Calculated properties

| compound | symmetry | case | theory | remark | result | measured |
|---|---|---|---|---|---|---|
| hexagonal Hf4AgC2S | No. 187 | - | MACE-MPA-0 (machine-learned potential) | - | Voigt–Reuss–Hill shear modulus 76.17 GPa; Young's modulus (Voigt–Reuss–Hill average) 194.5 GPa; elastic constant C11 268.9 GPa; elastic constant C12 95.98 GPa; elastic constant C13 91.09 GPa; elastic constant C33 219.1 GPa | - |
| trigonal B6P2AsSb3 | No. 156 | - | GGA-PBEsol | - | lowest zone-center optical phonon frequency (negative if imaginary) 65.68 1/cm | - |
| tetragonal LaCuAlSi2 | No. 107 | same cell size and shape as LaPtAlSi2 | r²SCAN | - | (ρλ)_c 51.74 10⁻¹⁶ Ω m² | - |
| rhombohedral Zr4S7Te | No. 160 | - | HISS | - | effective mass of electrons 0.33 m₀ | - |
| AgBi3S6 | P-1 | - | MN12-SX | - | theoretical electronic band gap 0.0 eV | - |
| hexagonal W4ZnGeC2 | No. 187 | - | GGA-PBEsol | without LO-TO splitting | highest phonon wavenumber at q = 0 (without LO–TO splitting) 635 1/cm | - |
| rhombohedral bismuth iron oxide | - | -3% biaxial strain in (0001), no Poisson relaxation | MACE-MPA-0 (machine-learned potential) | without LO-TO splitting | highest phonon wavenumber at q = 0 (without LO–TO splitting) 474 1/cm | unstrained BiFeO3 (rhombohedral R3c): highest zone-centre phonon 525 cm⁻¹ (bulk sample, E mode, Raman spectroscopy) |
| orthorhombic MgZnCd2Te4 | No. 38 | - | GGA-PBEsol | - | mh* (harmonic average over directions) 0.205 m₀; Voigt–Reuss–Hill shear modulus 15.07 GPa; Young's modulus (Voigt–Reuss–Hill average) 40.33 GPa; maximum zone-centre phonon frequency ω_max of the modelled cell 256.6 1/cm; formation energy referenced to the Amm2 phases of MgZn3Te4 and MgCd3Te4 5.488 meV/atom; Voigt-Reuss-Hill Poisson ratio ν_VRH 0.338 | - |
| triclinic Ta8MnMo | No. 2 | - | PET-OMat-S (machine-learned potential) | - | Voigt–Reuss–Hill shear modulus 54.62 GPa; Young's modulus (Voigt–Reuss–Hill average) 149.9 GPa; maximum zone-centre phonon frequency ω_max of the modelled cell 221.2 1/cm; formation energy referenced to the I4/m phases of Ta4Mo and Ta4Mn 6.747 meV/atom; Voigt-Reuss-Hill Poisson ratio ν_VRH 0.372; polycrystalline P-wave velocity 4.179 km s⁻¹ | - |
| trigonal TaVMoS6 | No. 156 | - | rVV10 | - | bulk modulus B0 54 GPa | - |
| monoclinic Rb2AuAgS2 | No. 12 | - | PET-OMAD-S (machine-learned potential) | - | lowest zone-center optical phonon frequency (negative if imaginary) 26.11 1/cm | - |
| monoclinic BiSbSTe2 | No. 10 | - | r2SCAN0 | - | theoretical electronic band gap 1.2 eV | - |
| tetragonal SnPb5C2 | No. 82 | - | SOGGA | - | theoretical electronic band gap 0.0 eV | - |
| Rb2HgSe | Fm-3m | - | r²SCAN | - | mh* (harmonic average over directions) 0.821 m₀ | - |
| cubic TaNi2Ga | No. 225 | - | DFT-LDA | - | density of electronic states g(E) within roughly 0.2 eV on either side of the Fermi level 0.525 states/eV per atom; ⟨vF⟩ 3.746 10⁵ m/s | - |
| trigonal Cs2CoS2F | No. 164 | +2.25% strain applied along the [0001] axis | SOGGA11 | - | average volume per atom 25 Å³/atom | - |
| tetragonal K2BaTa2O7 | No. 139 | - | r²SCAN | - | theoretical lowest direct bandgap 2.926 eV | - |
| monoclinic Lu2InSn3O6 | No. 12 | - | DFT-LDA | doubtful: it includes the strain energy of another functional's geometry | ΔEf -2.3 eV per atom | - |
| trigonal Cs6OS2 | No. 164 | - | GGA-PBEsol | - | effective mass of electrons 0.34 m₀ | - |
| cubic PdGa | No. 221 | - | AM05 | without LO-TO splitting | highest phonon wavenumber at q = 0 (without LO–TO splitting) 160 1/cm | - |
| tetragonal Mg4RhCu | No. 123 | - | SevenNet-l3i5 (machine-learned potential) | - | lowest zone-center optical phonon frequency (negative if imaginary) 64.96 1/cm | - |
| trigonal GeSnS3Te | No. 156 | - | SCAN+rVV10 | - | ΔEf -0.2 eV per atom | - |
| rhombohedral Ba2SeTe | No. 166 | - | r2SCAN0 | - | theoretical lowest direct bandgap 3.718 eV | - |
| rock-salt gallium monophosphide | - | - | PET-OMat-S (machine-learned potential) | without LO-TO splitting | highest phonon wavenumber at q = 0 (without LO–TO splitting) 111 1/cm | GaP (zinc blende, F-43m): highest zone-centre phonon 367 cm⁻¹ (Raman spectroscopy) |